First-principles data

TiMoSi4 (No. 22), +2% uniaxial strain along [100] / DFT-LDA / density of states within about 0.2 eV of the Fermi energy 0.397 states/eV per atom
CuS (copper(II) sulphide) (No. 131), +3% uniaxial strain along [110] / r2SCAN+D4 / average volume per atom 17.5 Å3/atom [measured: unstrained CuS (P63/mmc): volume 16.97 Å³/atom (diffraction)]
LiBiO2 (I41/amd) / SevenNet-0+D3(BJ) (machine-learned potential) / ΔH_f -1.51 eV atom⁻¹
Cu6SnGa (No. 25) / DFT (PBE) / density of states within about 0.2 eV of the Fermi energy 0.280 states/eV per atom
CoNi2Cu2 (No. 160) / EAM (force field) / minimum optical phonon frequency ω_min at the Γ point (imaginary modes negative) 77.47 cm⁻¹
Sc2YAlN4 (No. 8) / DFT (PBE) (remark: without LO-TO splitting) / highest phonon wavenumber at q = 0 (without LO–TO splitting) 629 cm⁻¹
MgZn2S2Se (No. 156), at 4 GPa / DFT (PBE) / change in cell volume -5.696 %
Cu6TeSe5 (No. 156), -1% biaxial strain in the (0001) plane / PET-MAD-S 1.6 (machine-learned potential) / average volume per atom 20.2 Å3/atom